Computed values

According to DFT-HSE06, In1 O6 Sr2 Ta1 (P4/mmm) (using the Sr$_2$InVO$_6$ cell parameters) has a calculated minimum direct band gap of 3.659 eV. Experimentally, unstrained In1 O6 Sr2 Ta1 (P21/c) has a band gap of 3.84 eV (powder, diffuse reflectance).
At the PBE0 level, Cl1 O3 Rb1 (R3m) shows a calculated minimum direct band gap of 7.775 eV.
According to HSEsol, hexagonal boron nitride has a calculated minimum direct band gap of 4.805 eV. When BN (hexagonal (layered), P63/mmc) is measured, the smallest direct gap is 6.42 eV (film, 300 K, photocurrent excitation spectroscopy).
At the PBEsol+U level, delafossite LaCuO2 (R-3m) (-0.75% biaxial strain in the (0001) plane) shows a calculated minimum direct band gap of 3.067 eV.